DFT results

Within MACE-MPA-0 (machine-learned potential), Pt2Fe3 (P-3m1, trigonal) is found to have a bulk modulus of 169 GPa.
CuKPb2S2F2 (P-4m2, tetragonal) (lattice fixed to that of Pb2AgCuS2F2) was studied in DFT (r2SCAN), where its calculated band gap equals 1.59 eV.
Within HSE06+D3(BJ), C3H5N5 (P21/c, monoclinic) (at 2 GPa) is found to have a calculated band gap of 4.87 eV.
Within DFT (r2SCAN), Mn2AlB2 MAB phase (Cmmm) (-2.4% biaxial strain in the (100) plane) is found to have a calculated band gap of 0.00 eV. Experiment gives unstrained Mn2AlB2 (Cmmm) a band gap of 0 eV (metallic, no gap).
monoclinic ZrO2 (P21/c) (+4.5% shear strain between [100] and [010]) was studied in DFT (r2SCAN) (remark: doubtful), where its hole mass (harmonic mean over directions) equals 2.711 m_e.
TaNiSr2O6 (Fm-3m, cubic) (FM spin arrangement) was studied in DFT (PBEsol), where its formation energy equals -2.55 eV/atom.
C10H22MnN4O16P4 (P-1) was studied in rev-vdW-DF2+U, where its largest spin moment on one atom equals 4.666 μB.
CdLiLaAs2 (P3m1, trigonal) ((0001) plane strained biaxially by +1.5%) was studied in hybrid DFT (HSE06), where its volume equals 24.4 Å³/atom.